Crystal & Space group & Case & Theory & Remark & Result & measured \\
\hline
tetragonal magnesium cadmium zinc telluride MgCd2Zn2Te5 & I-4m2, no. 119 & - & DFT-PBEsol & doubtful & mean electronic relative permittivity 8.174; long-wavelength refractive index (mean over directions) 2.859 & - \\
orthorhombic Ga2Al2As3P & Cmm2, no. 35 & - & DFT-r2SCAN & - & transverse speed of sound in a polycrystal 3.378 km/s; elastic Debye temperature 397.2 K & - \\
tetragonal NaLiCuPS4 & I-4, no. 82 & - & DFT (LDA) & - & formation energy -0.82 eV per atom & - \\
monoclinic strontium calcium lead telluride Sr2CaPbTe4 & P2/m, no. 10 & - & BEEF-vdW & - & volume 37.1 Å³ per atom & - \\
rhombohedral lithium aluminum tin oxide LiAlSn2O6 & R3, no. 146 & - & SevenNet-0+D3(BJ) (machine-learned potential) & - & lowest optical phonon at the zone centre (negative if imaginary) 162.9 cm⁻¹ & - \\
cubic Sc-Nb-Ru-Fe compound ScNbRuFe & F-43m, no. 216 & - & DFT (LDA) & - & density of states within about 0.2 eV of the Fermi level 0.290 states/eV per atom; mean Fermi velocity 3.109 10⁵ m/s & - \\
cubic Nb-Ru-Cu-Al compound NbRuCuAl & F-43m, no. 216 & - & DFT-r2SCAN & - & volume 14.4 Å³ per atom & - \\
RaCd2Sb2 & P-3m1 & - & DFT-PBEsol & without LO-TO splitting & highest zone-center phonon 136 cm⁻¹ & - \\
Bi2O2S & Pnnm & -0.5% uniaxial strain along [001] & DFT-r2SCAN & - & lowest optical phonon at the zone centre (negative if imaginary) 18.75 cm⁻¹ & - \\
orthorhombic WTi3CN & Amm2, no. 38 & - & HISS & - & calculated band gap 0.00 eV & - \\
monoclinic copper indium rhodium oxide Cu3In2RhO6 & C2/m, no. 12 & - & DFT-PBEsol & - & formation energy -1.03 eV per atom & - \\
monoclinic BaSrScSbO6 & Cm, no. 8 & - & DFT-HSE06 & - & volume 13.4 Å³ per atom & - \\
monoclinic strontium arsenide SrAs2 & P2_1/m, no. 11 & - & PET-OMat-S (machine-learned potential) & - & volume 26.4 Å³ per atom & - \\
tetragonal Cs2SbOCl5 & I4mm, no. 107 & - & DFT (LDA) & - & electron effective mass 0.66 electron masses & - \\
hexagonal zinc telluride ZnTe & P6_3mc, no. 186 & under an applied pressure of 2 GPa & DFT (LDA) & - & volume 25.8 Å³ per atom & ZnTe (F-43m) at ambient pressure: volume = 28.08 Å³/atom (diffraction) \\
monoclinic Na2ZnGeS3Te & Cm, no. 8 & - & SevenNet-0 (machine-learned potential) & - & formation energy -0.72 eV per atom & - \\
cubic Ba-Cu compound Ba4Cu & Pm-3m, no. 221 & - & DFT-r2SCAN & - & formation energy 0.04 eV per atom & - \\
chalcopyrite CuAlS2 & - & - & PBEsol+D3(BJ)+U & - & volume 17.6 Å³ per atom & volume = 18.57 Å³/atom (diffraction) \\
rhombohedral CdIn2SiO6 & R3, no. 146 & - & DFT-PBEsol & - & lowest optical phonon at the zone centre (negative if imaginary) 97.91 cm⁻¹; mean electronic relative permittivity 4.734; long-wavelength refractive index (mean over directions) 2.176; birefringence (extraordinary less ordinary index) -0.061 & - \\
hexagonal diamond Si & P6_3/mmc, no. 194 & ε_biax = -0.75% in the (0001) plane & DFT-PBEsol & - & energy relative to the unstrained cell 1.656 meV/atom; mean in-plane stress, positive in tension -1.731 GPa & - \\
cubic Hf-Au-Li compound HfAuLi2 & F-43m, no. 216 & lattice fixed to that of HfAuZn2 & DFT-PBEsol & - & lowest optical phonon at the zone centre (negative if imaginary) 125.9 cm⁻¹ & - \\
monoclinic MgCu2SiSSe3 & Cm, no. 8 & - & DFT-r2SCAN & without LO-TO splitting & highest zone-center phonon 462 cm⁻¹ & - \\
orthorhombic SrCaMgPBi & Cmc2_1, no. 36 & - & DFT-PBEsol & - & electron effective mass 0.29 electron masses & - \\
CuIrNi2Al4 & Pmm2 & - & DFT-PBEsol & - & volume 12.5 Å³ per atom & - \\